Cd3SSeTe (space group Cc), (010) surface, 7.5 Å film by hybrid DFT (HSE06) -> theoretical E_g^dir 2.202 eV
SrRu2O6 (space group P63/mcm), (10-11) surface, 4.1 Å film by hybrid DFT (HSE06) -> theoretical E_g^dir 0.688 eV [measured: bulk SrRu2O6 (P-31m): band gap = 0.4 eV (single crystal, 10 K, Ru L3 RIXS)]